First-principles data

- LiNbO3-type zinc metatitanate (space group R3c): revTPSS calculated band gap 3.06 eV; vs expt.: ZnTiO3 (R-3): band gap 3.06 eV
- XeC₂O₄F₂ (space group C2/m), -3% equibiaxial strain in (100): HSE12 calculated band gap 5.29 eV
- NaCl-type erbium phosphide, +2.4% equibiaxial strain in (110): PBEsol (remark: not the ground state) calculated band gap 0.00 eV
- tetragonal pentaerythritol (C₅H₁₂O₄): v2-sregTM calculated band gap 5.19 eV
- B6PBi3Sb2 (space group P3m1), +2.4% uniaxial strain along [1-100]: HSEsol calculated band gap 0.21 eV
- AlAsSSe₃ (space group P1), +1.6% strain applied along the [010] axis: GW (G0W0 from r2SCAN) calculated band gap 2.50 eV
- NbCrMo₄ (space group Cmmm): HSE06 calculated band gap 0.00 eV
- C₄H₄Cl₂ (space group P1̄), external pressure of 3 GPa: evGW@r2SCAN calculated band gap 5.17 eV
- Mn₃Pt (space group Pm3̄n): TM calculated band gap 0.00 eV; vs expt.: Mn3Pt (cubic L1_2, Pm-3m): band gap 0 eV (metallic, no gap)
- thallium manganese fluoride (TlMnF₃) (space group Pm3̄m), -2% strain applied along the [001] axis: mBJ calculated band gap 3.57 eV
- Na₂SiMoN₄ (space group I4̄), using the Na₂GeMoN₄ cell parameters: PBEsol calculated band gap 2.22 eV
- SmIr₃B (space group Pm3̄m): PBEsol+U+SOC calculated band gap 0.00 eV
- Ru₂NiPtSi₂ (space group P4/mmm): r2SCAN calculated band gap 0.00 eV
- PtAuF₄ (space group C2/m): WC calculated band gap 0.00 eV
- ScTiN₂ (space group P4/mmm): PBEsol calculated band gap 0.00 eV
- ZrTi3B2 (space group P1), P1 order with 46% unlike pairs: HISS calculated band gap 0.00 eV
- Co2Zn2CdSn (space group Amm2): r2SCAN-L calculated band gap 0.00 eV
- AgIrS₂ (space group P3̄m1): HSE06 calculated band gap 1.36 eV
- La₄SnPbO₁₀ (space group P2/m), +4.5% strain applied along the [010] axis: B3LYP calculated band gap 2.83 eV
- B₃Al₅As₃Sb₅ (space group R3m): r2SCAN+D3(BJ)+SOC calculated band gap 0.00 eV
- MnTe₅ (space group Cmmm): PBEsol (remark: not the ground state) calculated band gap 0.00 eV
- MnP-type palladium monogermanide (space group Pnma), -3.6% equibiaxial strain in (001): r2SCAN calculated band gap 0.00 eV
- TaS2 (space group R-3m): vdW-DF calculated band gap 0.00 eV
- Y₅Ti₃N₈ (space group R3̄m), +1.6% strain applied along the [11̄00] axis: HISS calculated band gap 0.00 eV